Relaxed structures from a DFT study of Be on Mo's site in MoS2 (R3m)

They can include metastable forms and reference structures, such as a clean host or a free molecule. Learned potentials proposed many of the starting structures, and made any amorphous part.

A periodic cell (BeMo15S32, charge -3, net moment 1 μB), relaxed in HSE06:
48
Lattice="6.3508 -3.6667 -6.1949 0 7.3333 -6.1949 6.3508 3.6667 6.1949" pbc="T T T"
Be 6.579 3.511 -11.729
S 6.377 -1.702 -7.771
S 4.761 0.997 -7.774
S 7.939 0.956 -7.752
S 11.025 6.329 -7.774
S 7.883 6.389 -7.77
S 9.498 3.649 -7.749
S 3.137 3.723 -7.703
S 6.318 3.689 -7.734
S 4.704 6.424 -7.695
S 1.248 6.609 -7.306
Mo 4.801 -0.853 -6.283
Mo 9.492 7.276 -6.28
Mo 9.503 1.847 -6.199
Mo 3.187 1.853 -6.2
Mo 6.348 1.854 -6.211
Mo 4.752 4.59 -6.172
Mo 7.923 4.578 -6.212
Mo 6.349 7.316 -6.199
Mo 1.587 4.543 -6.097
Mo 3.207 7.354 -6.098
S 6.372 -1.84 -4.755
S 4.775 0.916 -4.684
S 7.926 0.944 -4.658
S 6.353 3.671 -4.66
S 9.499 3.663 -4.659
S 7.954 6.411 -4.685
S 11.142 6.397 -4.748
S 3.205 3.63 -4.616
S 4.807 6.415 -4.623
S 1.727 6.335 -4.428
S 9.564 1.818 -1.586
S 3.176 1.798 -1.51
S 6.346 1.821 -1.54
S 4.759 4.585 -1.526
S 7.948 4.593 -1.543
S 6.383 7.348 -1.51
Mo 4.769 2.747 0.003
Mo 7.966 2.737 -0.038
Mo 1.629 2.815 -0.027
Mo 6.358 5.491 0.004
Mo 4.733 8.177 -0.024
S 9.593 1.8 1.439
S 6.388 1.831 1.514
S 4.76 4.583 1.53
S 7.959 4.556 1.517
S 3.176 1.877 1.551
S 6.311 7.307 1.551

A periodic cell (BeMo15S32, charge -4), relaxed in HSE06 with forces of up to 0.10 eV/Å left:
48
Lattice="6.3508 -3.6667 -6.1949 0 7.3333 -6.1949 6.3508 3.6667 6.1949" pbc="T T T"
Be 6.592 3.498 -11.778
S 6.368 -1.733 -7.776
S 7.932 0.943 -7.752
S 4.763 0.965 -7.769
S 7.903 6.403 -7.759
S 11.047 6.361 -7.757
S 3.157 3.715 -7.712
S 6.326 3.682 -7.733
S 9.496 3.656 -7.75
S 4.721 6.416 -7.704
S 1.299 6.585 -7.337
Mo 6.348 1.842 -6.212
Mo 9.498 1.848 -6.201
Mo 3.2 1.854 -6.2
Mo 4.761 4.584 -6.174
Mo 7.926 4.58 -6.21
Mo 6.348 7.308 -6.197
Mo 1.616 4.537 -6.104
Mo 3.227 7.342 -6.105
S 6.365 -1.879 -4.765
S 11.153 6.421 -4.754
S 4.776 0.906 -4.679
S 7.923 0.934 -4.661
S 6.359 3.664 -4.662
S 9.5 3.667 -4.663
S 7.95 6.414 -4.679
S 3.219 3.625 -4.613
S 4.814 6.407 -4.618
S 1.732 6.335 -4.451
S 9.535 1.827 -1.567
S 3.172 1.798 -1.508
S 6.341 1.823 -1.533
S 4.756 4.59 -1.528
S 7.946 4.6 -1.537
S 6.383 7.363 -1.508
Mo 9.483 -0.006 -0.055
Mo 11.102 2.79 -0.065
Mo 7.949 2.747 -0.024
Mo 1.619 2.804 -0.029
Mo 4.763 2.751 0.003
Mo 6.351 5.504 0.002
Mo 4.724 8.197 -0.031
S 6.368 1.83 1.518
S 9.551 1.824 1.481
S 3.168 1.873 1.542
S 4.755 4.591 1.528
S 7.953 4.576 1.518
S 6.309 7.329 1.538

A periodic cell (BeMo15S32, charge +2), relaxed in HSE06 with forces of up to 0.10 eV/Å left:
48
Lattice="6.3508 -3.6667 -6.1949 0 7.3333 -6.1949 6.3508 3.6667 6.1949" pbc="T T T"
Be 6.352 3.63 -11.043
S 6.35 3.673 -7.764
S 6.351 -1.801 -7.681
S 3.175 3.671 -7.745
S 1.559 6.45 -7.602
S 11.14 6.447 -7.613
Mo 4.779 -0.879 -6.232
Mo 7.926 -0.88 -6.231
Mo 6.352 1.848 -6.225
Mo 1.628 4.583 -6.195
Mo 4.776 4.582 -6.216
Mo 7.928 4.582 -6.218
Mo 11.077 4.584 -6.202
Mo 3.22 7.295 -6.216
Mo 9.484 7.295 -6.223
S 4.754 0.943 -4.693
S 7.951 0.943 -4.693
S 3.202 3.639 -4.679
S 9.504 3.641 -4.682
S 6.353 3.666 -4.676
S 4.802 6.407 -4.665
S 7.906 6.408 -4.669
S 6.352 -1.698 -4.588
S 1.745 6.331 -4.521
S 10.964 6.335 -4.531
S 4.78 -0.925 -1.568
S 7.92 -0.925 -1.57
S 3.15 1.817 -1.563
S 6.351 1.829 -1.583
S 9.552 1.819 -1.566
S 1.596 4.609 -1.566
S 4.771 4.58 -1.58
S 7.933 4.581 -1.58
S 11.107 4.61 -1.566
S 3.176 7.336 -1.554
S 6.353 7.37 -1.546
Mo 6.352 0.01 -0.027
Mo 4.763 2.742 -0.042
Mo 7.941 2.742 -0.043
Mo 3.193 5.495 -0.032
Mo 6.352 5.504 -0.035
Mo 9.512 5.496 -0.03
S 3.172 1.832 1.49
S 6.353 1.84 1.506
S 9.533 1.831 1.487
S 4.776 4.571 1.505
S 7.928 4.57 1.506
S 6.351 7.329 1.51

A periodic cell (BeMo15S32, charge -1, net moment 1 μB), relaxed in HSE06:
48
Lattice="6.3508 -3.6667 -6.1949 0 7.3333 -6.1949 6.3508 3.6667 6.1949" pbc="T T T"
Be 6.604 3.516 -11.672
S 6.363 -1.714 -7.806
S 7.941 0.956 -7.772
S 6.324 3.686 -7.758
S 11.028 6.362 -7.802
S 3.153 3.716 -7.722
S 4.717 6.415 -7.725
S 1.29 6.589 -7.332
Mo 6.349 1.852 -6.234
Mo 4.766 4.588 -6.189
Mo 7.925 4.581 -6.233
Mo 11.06 4.557 -6.248
Mo 1.631 4.555 -6.109
Mo 3.225 7.308 -6.112
S 6.364 -1.841 -4.754
S 4.771 0.905 -4.709
S 7.932 0.944 -4.689
S 6.364 3.665 -4.677
S 9.503 3.665 -4.687
S 7.956 6.418 -4.706
S 11.135 6.41 -4.745
S 3.227 3.613 -4.628
S 4.83 6.407 -4.625
S 1.766 6.313 -4.421
S 7.885 -0.934 -1.595
S 6.334 1.825 -1.569
S 9.537 1.833 -1.613
S 4.768 4.581 -1.557
S 7.936 4.601 -1.57
S 11.106 4.653 -1.598
S 3.149 7.319 -1.578
S 3.153 1.795 -1.52
S 6.378 7.375 -1.52
Mo 9.493 -0.031 -0.104
Mo 7.946 2.747 -0.059
Mo 1.585 2.813 -0.055
Mo 11.127 2.797 -0.108
Mo 6.345 -0.004 -0.024
Mo 4.765 2.748 -0.019
Mo 3.173 5.505 -0.03
Mo 6.353 5.501 -0.019
Mo 9.528 5.507 -0.025
S 9.567 1.816 1.427
S 6.375 1.836 1.499
S 3.156 1.871 1.521
S 4.766 4.582 1.513
S 7.945 4.563 1.501
S 6.312 7.332 1.523

A periodic cell (BeMo15S32, charge +1, net moment 1 μB), relaxed in DD-RSH-CAM:
48
Lattice="6.3508 -3.6667 -6.1949 0 7.3333 -6.1949 6.3508 3.6667 6.1949" pbc="T T T"
Be 6.353 3.641 -11.089
S 4.754 0.969 -7.766
S 7.949 0.968 -7.766
S 6.35 3.684 -7.761
S 4.771 6.405 -7.76
S 7.93 6.404 -7.762
S 6.351 -1.73 -7.716
S 1.517 6.46 -7.584
S 11.183 6.458 -7.592
Mo 4.784 -0.853 -6.248
Mo 7.921 -0.854 -6.247
Mo 6.352 1.86 -6.226
Mo 1.597 4.552 -6.168
Mo 4.768 4.584 -6.214
Mo 7.936 4.584 -6.215
Mo 11.107 4.551 -6.171
Mo 3.194 7.277 -6.229
Mo 9.51 7.276 -6.233
S 4.756 0.952 -4.694
S 7.949 0.952 -4.695
S 3.202 3.64 -4.663
S 9.503 3.64 -4.665
S 6.353 3.675 -4.677
S 4.787 6.41 -4.675
S 7.918 6.41 -4.677
S 6.352 -1.686 -4.611
S 1.723 6.329 -4.52
S 10.983 6.331 -4.526
S 3.137 1.816 -1.568
S 6.351 1.823 -1.582
S 9.566 1.817 -1.569
S 4.768 4.573 -1.57
S 7.936 4.574 -1.57
S 3.194 7.347 -1.549
S 6.352 7.343 -1.529
S 9.508 7.348 -1.547
Mo 6.353 0.006 -0.03
Mo 4.758 2.73 -0.044
Mo 7.947 2.73 -0.044
Mo 3.19 5.504 -0.028
Mo 6.353 5.481 -0.021
Mo 9.515 5.504 -0.027
S 3.149 1.824 1.472
S 6.353 1.833 1.501
S 9.556 1.822 1.47
S 4.764 4.553 1.507
S 7.94 4.552 1.507
S 6.351 7.287 1.539

A periodic cell (BeMo15S32, net moment 2 μB), relaxed in DD-RSH-CAM:
48
Lattice="6.3508 -3.6667 -6.1949 0 7.3333 -6.1949 6.3508 3.6667 6.1949" pbc="T T T"
Be 6.586 3.532 -11.624
S 6.374 -1.685 -7.802
S 4.754 1.013 -7.795
S 6.313 3.693 -7.757
S 11.011 6.342 -7.806
S 3.132 3.726 -7.708
S 4.693 6.426 -7.714
S 1.23 6.621 -7.305
Mo 4.816 -0.853 -6.327
Mo 6.349 1.86 -6.231
Mo 4.754 4.596 -6.186
Mo 7.92 4.58 -6.235
Mo 1.596 4.566 -6.104
Mo 3.2 7.329 -6.102
S 6.372 -1.808 -4.744
S 4.77 0.908 -4.714
S 7.938 0.955 -4.685
S 6.357 3.674 -4.676
S 9.499 3.658 -4.686
S 7.961 6.417 -4.716
S 11.114 6.389 -4.744
S 3.209 3.621 -4.632
S 4.82 6.418 -4.629
S 1.76 6.316 -4.4
S 7.86 -0.946 -1.605
S 6.344 1.823 -1.576
S 9.562 1.822 -1.636
S 1.594 4.628 -1.575
S 4.774 4.575 -1.558
S 7.943 4.593 -1.577
S 3.15 7.312 -1.579
S 3.161 1.798 -1.518
S 6.378 7.359 -1.524
Mo 9.498 -0.078 -0.146
Mo 7.969 2.735 -0.074
Mo 6.345 0.001 -0.027
Mo 4.777 2.743 -0.02
Mo 1.608 2.819 -0.043
Mo 3.179 5.503 -0.031
Mo 6.363 5.489 -0.019
Mo 9.52 5.508 -0.024
Mo 4.72 8.199 -0.043
S 9.606 1.787 1.387
S 6.398 1.836 1.495
S 3.178 1.878 1.536
S 7.955 4.542 1.499
S 4.773 4.575 1.512
S 6.318 7.305 1.537

A periodic cell (BeMo15S32, charge -1, net moment 1 μB), relaxed in DD-RSH-CAM with forces of up to 0.16 eV/Å left:
48
Lattice="6.3508 -3.6667 -6.1949 0 7.3333 -6.1949 6.3508 3.6667 6.1949" pbc="T T T"
Be 6.588 3.545 -11.638
S 6.375 -1.664 -7.813
S 4.755 1.015 -7.799
S 7.945 0.969 -7.77
S 6.317 3.692 -7.758
S 11.037 6.337 -7.783
S 3.123 3.726 -7.705
S 4.697 6.421 -7.717
S 1.239 6.631 -7.302
Mo 9.51 7.252 -6.326
Mo 6.347 1.862 -6.234
Mo 4.756 4.593 -6.19
Mo 7.923 4.577 -6.235
Mo 1.562 4.553 -6.106
Mo 3.2 7.314 -6.104
S 6.373 -1.792 -4.746
S 4.772 0.912 -4.714
S 7.935 0.962 -4.685
S 6.357 3.672 -4.678
S 9.508 3.664 -4.682
S 7.96 6.413 -4.716
S 11.128 6.398 -4.75
S 3.199 3.626 -4.639
S 4.819 6.41 -4.634
S 1.747 6.32 -4.408
S 7.87 -0.947 -1.599
S 6.34 1.821 -1.575
S 9.567 1.821 -1.63
S 4.768 4.573 -1.553
S 7.944 4.588 -1.573
S 3.158 7.312 -1.578
S 3.156 1.798 -1.514
S 6.379 7.345 -1.533
Mo 7.962 2.731 -0.071
Mo 11.161 2.818 -0.134
Mo 6.344 -0.001 -0.027
Mo 4.774 2.741 -0.016
Mo 1.604 2.831 -0.046
Mo 3.174 5.511 -0.028
Mo 6.36 5.484 -0.019
Mo 9.526 5.508 -0.025
Mo 4.74 8.19 -0.045
S 9.611 1.795 1.392
S 6.395 1.833 1.497
S 3.166 1.874 1.532
S 7.956 4.54 1.497
S 4.768 4.573 1.512
S 6.31 7.291 1.541

A periodic cell (BeMo15S32, charge -3, net moment 1 μB), relaxed in DD-RSH-CAM with forces of up to 0.12 eV/Å left:
48
Lattice="6.3508 -3.6667 -6.1949 0 7.3333 -6.1949 6.3508 3.6667 6.1949" pbc="T T T"
Be 6.578 3.509 -11.731
S 6.385 -1.706 -7.775
S 4.764 0.995 -7.777
S 7.936 0.956 -7.754
S 9.498 3.65 -7.751
S 11.033 6.329 -7.772
S 7.884 6.389 -7.771
S 3.138 3.722 -7.701
S 6.319 3.689 -7.736
S 4.704 6.424 -7.692
S 1.245 6.611 -7.308
Mo 4.798 -0.858 -6.284
Mo 9.494 7.278 -6.283
Mo 9.498 1.848 -6.2
Mo 3.192 1.852 -6.2
Mo 6.348 1.855 -6.212
Mo 4.755 4.588 -6.171
Mo 7.922 4.577 -6.213
Mo 6.35 7.313 -6.199
Mo 1.592 4.548 -6.097
Mo 3.206 7.35 -6.096
S 6.371 -1.841 -4.756
S 4.777 0.913 -4.683
S 7.924 0.943 -4.657
S 6.355 3.672 -4.658
S 9.498 3.664 -4.658
S 7.958 6.411 -4.686
S 11.139 6.399 -4.747
S 3.207 3.63 -4.615
S 4.807 6.415 -4.622
S 1.729 6.334 -4.426
S 9.563 1.816 -1.589
S 3.174 1.796 -1.507
S 6.345 1.82 -1.538
S 4.759 4.586 -1.525
S 7.947 4.594 -1.542
S 6.385 7.353 -1.508
Mo 4.765 2.746 0.004
Mo 7.967 2.736 -0.039
Mo 1.623 2.815 -0.026
Mo 6.356 5.495 0.004
Mo 4.728 8.183 -0.024
S 9.592 1.798 1.439
S 6.387 1.831 1.511
S 4.758 4.585 1.529
S 7.958 4.557 1.515
S 3.173 1.875 1.554
S 6.312 7.312 1.552

A periodic cell (BeMo15S32, charge -4), relaxed in DD-RSH-CAM:
48
Lattice="6.3508 -3.6667 -6.1949 0 7.3333 -6.1949 6.3508 3.6667 6.1949" pbc="T T T"
Be 6.593 3.498 -11.776
S 6.368 -1.734 -7.778
S 7.931 0.943 -7.751
S 4.763 0.965 -7.769
S 7.903 6.403 -7.759
S 11.049 6.362 -7.758
S 3.157 3.715 -7.712
S 6.326 3.682 -7.733
S 9.496 3.656 -7.749
S 4.72 6.416 -7.703
S 1.296 6.587 -7.336
Mo 6.348 1.843 -6.212
Mo 9.497 1.848 -6.201
Mo 3.2 1.854 -6.2
Mo 4.761 4.584 -6.173
Mo 7.925 4.58 -6.21
Mo 6.348 7.307 -6.197
Mo 1.618 4.539 -6.104
Mo 3.227 7.339 -6.105
S 6.365 -1.879 -4.764
S 11.153 6.421 -4.752
S 4.776 0.906 -4.68
S 7.923 0.934 -4.661
S 6.359 3.664 -4.662
S 9.5 3.667 -4.663
S 7.95 6.414 -4.68
S 3.22 3.625 -4.614
S 4.814 6.407 -4.618
S 1.732 6.335 -4.448
S 9.537 1.827 -1.566
S 3.171 1.796 -1.506
S 6.341 1.822 -1.532
S 4.756 4.591 -1.528
S 7.945 4.6 -1.537
S 6.383 7.365 -1.507
Mo 9.483 -0.009 -0.055
Mo 11.106 2.791 -0.066
Mo 7.95 2.747 -0.024
Mo 1.616 2.804 -0.028
Mo 4.762 2.751 0.003
Mo 6.351 5.505 0.002
Mo 4.722 8.2 -0.031
S 6.368 1.83 1.516
S 9.553 1.823 1.478
S 3.167 1.872 1.541
S 4.755 4.591 1.527
S 7.952 4.577 1.516
S 6.309 7.331 1.537

A periodic cell (BeMo15S32, charge +2), relaxed in DD-RSH-CAM:
48
Lattice="6.3508 -3.6667 -6.1949 0 7.3333 -6.1949 6.3508 3.6667 6.1949" pbc="T T T"
Be 6.352 3.63 -11.042
S 6.35 3.673 -7.763
S 6.351 -1.804 -7.681
S 3.172 3.672 -7.743
S 11.143 6.45 -7.613
S 1.556 6.452 -7.602
Mo 4.776 -0.884 -6.231
Mo 7.928 -0.885 -6.23
Mo 6.352 1.846 -6.225
Mo 1.621 4.585 -6.195
Mo 4.775 4.583 -6.216
Mo 7.93 4.583 -6.218
Mo 11.084 4.586 -6.201
Mo 3.218 7.298 -6.216
Mo 9.486 7.299 -6.223
S 4.753 0.941 -4.694
S 7.952 0.942 -4.695
S 3.2 3.64 -4.681
S 9.506 3.642 -4.685
S 6.353 3.667 -4.677
S 4.801 6.408 -4.666
S 7.907 6.409 -4.669
S 6.352 -1.698 -4.587
S 1.745 6.332 -4.519
S 10.964 6.335 -4.529
S 4.779 -0.923 -1.567
S 7.921 -0.924 -1.569
S 3.152 1.818 -1.565
S 6.351 1.829 -1.584
S 9.55 1.821 -1.568
S 1.597 4.607 -1.565
S 4.771 4.579 -1.581
S 7.933 4.58 -1.581
S 11.106 4.609 -1.564
S 3.179 7.337 -1.552
S 6.353 7.367 -1.549
Mo 6.352 0.011 -0.027
Mo 4.763 2.741 -0.043
Mo 7.941 2.742 -0.043
Mo 3.194 5.494 -0.032
Mo 6.352 5.503 -0.036
Mo 9.511 5.495 -0.03
S 3.175 1.833 1.492
S 6.353 1.84 1.506
S 9.53 1.832 1.489
S 4.776 4.57 1.505
S 7.927 4.569 1.506
S 6.351 7.325 1.511

A periodic cell (BeMo15S32, charge -2), relaxed in DD-RSH-CAM with forces of up to 0.15 eV/Å left:
48
Lattice="6.3508 -3.6667 -6.1949 0 7.3333 -6.1949 6.3508 3.6667 6.1949" pbc="T T T"
Be 6.583 3.532 -11.711
S 6.356 -1.676 -7.846
S 7.907 0.991 -7.805
S 6.294 3.706 -7.787
S 9.475 3.672 -7.804
S 11.028 6.372 -7.81
S 1.206 6.642 -7.319
Mo 7.896 -0.82 -6.292
Mo 6.315 1.871 -6.267
Mo 9.484 1.866 -6.255
Mo 7.901 4.597 -6.264
Mo 4.733 4.603 -6.223
Mo 1.569 4.549 -6.138
Mo 3.203 7.31 -6.147
S 6.347 -1.814 -4.793
S 11.125 6.424 -4.781
S 4.74 0.918 -4.742
S 7.897 0.969 -4.723
S 3.187 3.629 -4.664
S 6.332 3.684 -4.712
S 9.474 3.684 -4.712
S 4.804 6.417 -4.658
S 7.937 6.436 -4.746
S 1.737 6.322 -4.451
S 4.69 -0.91 -1.568
S 7.871 -0.916 -1.617
S 6.302 1.838 -1.598
S 9.511 1.842 -1.646
S 4.728 4.598 -1.585
S 7.909 4.609 -1.601
S 11.077 4.665 -1.633
S 6.357 7.374 -1.56
S 9.464 7.399 -1.556
S 3.121 1.802 -1.549
Mo 6.318 0.007 -0.058
Mo 9.489 -0.016 -0.132
Mo 4.728 2.761 -0.053
Mo 7.919 2.755 -0.092
Mo 11.094 2.806 -0.138
Mo 6.32 5.508 -0.052
Mo 9.503 5.523 -0.059
Mo 4.7 8.216 -0.078
S 9.54 1.829 1.399
S 6.341 1.849 1.462
S 3.115 1.881 1.479
S 4.726 4.595 1.476
S 7.918 4.572 1.464
S 6.283 7.322 1.5

A periodic cell (BeMo15S32, charge -1, net moment 3 μB), relaxed in DD-RSH-CAM:
48
Lattice="6.3508 -3.6667 -6.1949 0 7.3333 -6.1949 6.3508 3.6667 6.1949" pbc="T T T"
Be 6.605 3.516 -11.67
S 6.364 -1.715 -7.807
S 6.324 3.686 -7.757
S 11.03 6.363 -7.803
S 3.152 3.717 -7.72
S 4.716 6.415 -7.725
S 1.288 6.59 -7.331
Mo 6.349 1.851 -6.235
Mo 4.766 4.589 -6.189
Mo 7.925 4.581 -6.233
Mo 11.062 4.559 -6.249
Mo 1.629 4.556 -6.108
Mo 3.224 7.309 -6.111
S 6.363 -1.84 -4.752
S 4.771 0.905 -4.71
S 7.932 0.944 -4.69
S 6.365 3.665 -4.678
S 9.504 3.665 -4.688
S 7.957 6.419 -4.707
S 11.134 6.411 -4.743
S 3.227 3.613 -4.63
S 4.83 6.407 -4.626
S 1.766 6.313 -4.418
S 7.886 -0.933 -1.594
S 6.334 1.824 -1.569
S 9.537 1.834 -1.613
S 1.59 4.622 -1.577
S 4.768 4.581 -1.557
S 7.936 4.601 -1.571
S 11.106 4.652 -1.598
S 3.149 7.319 -1.577
S 3.153 1.795 -1.52
S 6.378 7.374 -1.521
Mo 9.494 -0.031 -0.105
Mo 7.946 2.748 -0.06
Mo 1.585 2.811 -0.055
Mo 11.127 2.795 -0.108
Mo 6.345 -0.004 -0.024
Mo 4.765 2.748 -0.02
Mo 3.173 5.504 -0.03
Mo 6.353 5.501 -0.019
Mo 9.528 5.507 -0.026
S 9.566 1.817 1.426
S 6.375 1.836 1.498
S 3.156 1.872 1.521
S 4.766 4.582 1.512
S 7.945 4.563 1.5
S 6.311 7.331 1.523

A periodic cell (BeMo15S32, charge -2), relaxed in HSE06 with forces of up to 0.15 eV/Å left:
48
Lattice="6.3508 -3.6667 -6.1949 0 7.3333 -6.1949 6.3508 3.6667 6.1949" pbc="T T T"
Be 6.568 3.536 -11.691
S 6.371 -1.663 -7.834
S 7.912 0.995 -7.805
S 6.29 3.708 -7.79
S 9.471 3.663 -7.804
S 11 6.339 -7.823
S 1.184 6.649 -7.296
Mo 7.915 -0.819 -6.29
Mo 6.317 1.877 -6.266
Mo 9.483 1.864 -6.252
Mo 7.896 4.593 -6.266
Mo 4.727 4.605 -6.224
Mo 3.189 7.339 -6.142
S 6.349 -1.8 -4.795
S 11.109 6.408 -4.787
S 4.741 0.927 -4.741
S 7.896 0.97 -4.716
S 3.181 3.636 -4.669
S 6.327 3.689 -4.712
S 9.472 3.68 -4.711
S 4.796 6.424 -4.667
S 7.936 6.433 -4.749
S 1.73 6.328 -4.45
S 9.527 1.832 -1.652
S 4.679 -0.899 -1.557
S 7.857 -0.923 -1.623
S 3.13 1.811 -1.555
S 6.31 1.838 -1.597
S 4.731 4.596 -1.582
S 7.913 4.605 -1.601
S 11.08 4.677 -1.636
S 6.356 7.365 -1.564
S 9.455 7.404 -1.553
Mo 6.32 0.005 -0.058
Mo 9.486 -0.039 -0.149
Mo 7.933 2.749 -0.096
Mo 4.733 2.761 -0.05
Mo 11.115 2.819 -0.143
Mo 6.326 5.503 -0.05
Mo 9.504 5.526 -0.061
Mo 4.702 8.202 -0.079
Mo 7.903 8.223 0.055
S 9.56 1.812 1.384
S 6.355 1.849 1.461
S 3.125 1.891 1.491
S 4.732 4.593 1.479
S 7.926 4.565 1.463
S 6.282 7.316 1.504

A periodic cell (BeMo15S32, charge -2), relaxed in DD-RSH-CAM with forces of up to 0.11 eV/Å left:
48
Lattice="6.3508 -3.6667 -6.1949 0 7.3333 -6.1949 6.3508 3.6667 6.1949" pbc="T T T"
Be 6.538 3.551 -11.658
S 6.375 -1.665 -7.811
S 7.914 0.978 -7.802
S 6.281 3.709 -7.792
S 9.469 3.655 -7.804
S 10.988 6.313 -7.826
S 1.122 6.682 -7.262
Mo 6.319 1.878 -6.265
Mo 9.481 1.859 -6.253
Mo 7.891 4.591 -6.27
Mo 4.714 4.611 -6.229
S 6.355 -1.78 -4.779
S 7.93 6.427 -4.753
S 11.087 6.386 -4.787
S 4.744 0.933 -4.743
S 7.901 0.975 -4.707
S 3.165 3.648 -4.679
S 6.317 3.695 -4.716
S 9.464 3.673 -4.712
S 4.774 6.439 -4.685
S 1.715 6.34 -4.44
S 9.559 1.822 -1.658
S 7.841 -0.935 -1.636
S 3.146 1.819 -1.562
S 6.324 1.836 -1.602
S 4.734 4.596 -1.582
S 7.923 4.601 -1.606
S 11.085 4.691 -1.638
S 6.352 7.356 -1.57
S 4.65 -0.88 -1.543
S 9.437 7.413 -1.549
Mo 9.481 -0.08 -0.17
Mo 11.16 2.834 -0.156
Mo 6.321 0.005 -0.063
Mo 7.955 2.742 -0.106
Mo 1.614 2.839 -0.069
Mo 4.748 2.757 -0.052
Mo 6.337 5.496 -0.054
Mo 9.503 5.528 -0.063
Mo 4.708 8.177 -0.073
Mo 3.155 0.059 0.058
Mo 7.874 8.238 0.051
S 9.596 1.793 1.354
S 6.379 1.847 1.454
S 3.163 1.899 1.512
S 4.74 4.593 1.474
S 7.937 4.553 1.459
S 6.287 7.301 1.506

A periodic cell (BeMo15S32, charge -2), relaxed in DD-RSH-CAM with forces of up to 0.19 eV/Å left:
48
Lattice="6.3508 -3.6667 -6.1949 0 7.3333 -6.1949 6.3508 3.6667 6.1949" pbc="T T T"
Be 6.56 3.539 -11.682
S 6.369 -1.668 -7.83
S 7.915 0.99 -7.805
S 6.29 3.706 -7.79
S 9.469 3.656 -7.807
S 10.998 6.334 -7.828
S 1.164 6.661 -7.29
Mo 7.916 -0.818 -6.283
Mo 6.317 1.875 -6.265
Mo 9.483 1.862 -6.252
Mo 7.897 4.592 -6.267
Mo 4.726 4.606 -6.226
Mo 3.19 7.342 -6.142
S 6.349 -1.797 -4.788
S 7.936 6.43 -4.751
S 11.102 6.401 -4.785
S 4.744 0.928 -4.739
S 7.899 0.971 -4.714
S 3.184 3.637 -4.67
S 6.328 3.689 -4.714
S 9.47 3.677 -4.709
S 4.793 6.424 -4.666
S 1.723 6.333 -4.443
S 9.53 1.832 -1.658
S 4.677 -0.898 -1.56
S 7.855 -0.926 -1.625
S 3.134 1.811 -1.552
S 6.314 1.836 -1.596
S 4.732 4.597 -1.581
S 7.915 4.606 -1.602
S 11.083 4.68 -1.639
S 6.356 7.368 -1.56
S 9.458 7.404 -1.556
Mo 9.485 -0.039 -0.152
Mo 6.321 0.002 -0.06
Mo 4.735 2.761 -0.05
Mo 7.935 2.75 -0.099
Mo 11.117 2.82 -0.145
Mo 6.327 5.503 -0.051
Mo 9.506 5.524 -0.062
Mo 4.689 8.204 -0.081
Mo 7.912 8.226 0.054
S 9.564 1.809 1.382
S 6.36 1.847 1.457
S 3.131 1.893 1.494
S 4.734 4.595 1.478
S 7.928 4.564 1.462
S 6.283 7.32 1.499
